First-principles data

Q: What does revM11 give for ZrGeO4 [Cmmm] (-2.25% biaxial strain in the (010) plane, other dimensions held)?
A: The calculated band gap is 9.21 eV.

Q: What does HSE06 give for TiCd2 [P4/nmm, no. 129] (lattice parameters set to TiAg2 values)?
A: The near-Fermi-level density of states (DOS, window half-width ≈ 0.2 eV) is 0.488 states/eV per atom.

Task: estimate the PBEsol result for TiCoIrSn [I-4m2, no. 119].
Answer: bulk modulus 213 GPa

Q: What does PBEsol on HSE06 bands + SOC give for CuAu-ordered Ga0.5Al0.5N (pressure: 5 GPa)?
A: The spherically averaged electron mobility μ_n (300 K) is 966.5 cm²/(V s), the basal-plane component of the electron mobility tensor at 300 K is 1064 cm²/(V s), the electron mobility along the c axis at 300 K is 771.3 cm²/(V s), the orientation-averaged mobility of holes at 300 K is 71.35 cm²/(V s), the mobility of holes parallel to the basal plane at T = 300 K is 75.55 cm²/(V s) and the hole mobility along the c axis at 300 K is 62.95 cm²/(V s).
In experiments on Ga0.5Al0.5N (alloy, P63mc), the electron mobility is 33.6 cm²/(V s) (film, doped, 1.4e+18 carriers per cm³, 295 K, Hall mobility, van der Pauw Hall effect) and the electron mobility is 74 cm²/(V s) (film, 4.4e+18 carriers per cm³, n-type, Si-In co-doped). In experiments on Ga0.5Al0.5N (alloy, wurtzite, P63mc), the hole mobility is 2.7 cm²/(V s) (film, 2.2e+17 carriers per cm³, p-type, Mg-doped, on AlN/sapphire template).

Task: estimate the PBEsol result for LuZnPO [R-3m, no. 166].
Answer: θ_D from elastic constants 377.6 K

Task: estimate the r²SCAN result for RbBe2F5 [C2, no. 5] (under +6.75% shear between [001] and [010]).
Answer: energy difference ΔE with respect to the unstrained lattice 3.531 meV/atom and shear component of the stress tensor 1.202 GPa

Q: What does HSE06 give for AgGa4AlSe8 [P-42m]?
A: The a is 5.487 Å, the c lattice constant is 11.78 Å, the ρ is 4.893 g/cm^3 and the mean NN distance is 2.415 Å.

Task: estimate the HSE06 result for Li12BiSb3 [Pm-3m, no. 221] (remark: doubtful: it includes the strain energy of another functional's geometry).
Answer: mixing enthalpy with respect to Fm-3m Li3Sb and Fm-3m Li3Bi 1.090 meV/atom

Task: estimate the r²SCAN result for HfSi [Cmcm].
Answer: S-wave velocity of the polycrystalline material 3.136 km/s and θ_D from elastic constants 404.2 K

Q: What does r²SCAN give for ordered BeS0.5Se0.5 [I-42d, no. 122] (remark: doubtful)?
A: The electron effective mass is 0.35 m₀.

Task: estimate the PBEsol+DMFT result for Ca2NiPtIn4 [Amm2, no. 38].
Answer: calculated band gap 0.00 eV

Task: estimate the AM05 result for antiperovskite Sr3SnO [Pm-3m, no. 221] (under uniaxial strain of -1.6% in the [001] direction).
Answer: calculated band gap 0.00 eV

Task: estimate the HSE06 result for ZrPd2In [Fm-3m, no. 225].
Answer: near-Fermi-level density of states (DOS, window half-width ≈ 0.2 eV) 0.549 states/eV per atom and average band velocity magnitude at E_F 4.844 10⁵ m/s

Task: estimate the r²SCAN result for NaAgYInI6 [R3, no. 146] ((0001) in-plane biaxial strain of +2%).
Answer: cell volume per atom 40.6 A^3/atom

Q: What does HSE06 give for Na3In3SeS5 [P31m, no. 157]?
A: The calculated direct band gap is 2.831 eV.

Q: What does r²SCAN give for BaZnOPo [P63mc]?
A: The electron effective mass is 0.13 m₀.

Task: estimate the PBEsol result for ordered HgS0.5Se0.5 [I-42d, no. 122].
Answer: lowest ω_opt(Γ) (< 0 if imaginary) 20.18 1/cm, mean phonon thermal conductivity κ_ph at a temperature of 300 K 1.034 W/(m K), phonon thermal conductivity perpendicular to the c-axis at 300 K 1.028 W/(m K), phonon thermal conductivity along the c-axis at 300 K 1.046 W/(m K) and mean κ_lat of the monoisotopic crystal at T = 300 K 1.037 W/(m K)

Task: estimate the WC result for LuCo2B2 [Fddd, no. 70] (remark: doubtful: it includes the strain energy of another functional's geometry).
Answer: formation energy from the elements -0.55 eV atom⁻¹

Q: What does SevenNet-0 (machine-learned potential) give for CaB2HfO6 [R-3c] (-3.6% biaxial strain in the (0001) plane, other dimensions held)?
A: The energy difference ΔE with respect to the unstrained lattice is 29.49 meV/atom and the average of the two in-plane principal stresses (tension taken as positive) is -12.23 GPa.

Task: estimate the PBEsol result for Ti2NAs [P63/mmc, no. 194] (lattice parameters set to Ti2NP values).
Answer: 300 K lattice-scattering resistivity in the basal plane 18.94 μΩ·cm, c-axis electron-phonon resistivity at 300 K 18.76 μΩ·cm, electron-phonon coupling constant λ 0.194 and electronic mean free path ℓ at 300 K 13.29 nm

Task: estimate the EV93 result for K2MnCl4Br2 [I4/mmm, no. 139] ((001) in-plane biaxial strain of -1.2%).
Answer: net spin moment 0.33 μ_B/atom

Q: What does r2SCAN+rVV10 give for ordered WS1.5Te0.5 [P3m1, no. 156] (under uniaxial strain of -2% in the [11-20] direction)?
A: The energy difference ΔE with respect to the unstrained lattice is 5.615 meV/atom and the uniaxial stress (tension positive) is -4.661 GPa.

Q: What does PET-OMAD-S (machine-learned potential) give for LaAuZn3 [I4mm, no. 107]?
A: The formation energy from the elements is -0.42 eV atom⁻¹.

Q: What does TASK give for CaInGaTe4 [I-4]?
A: The m_h* (harmonic average over directions) is 0.505 m₀.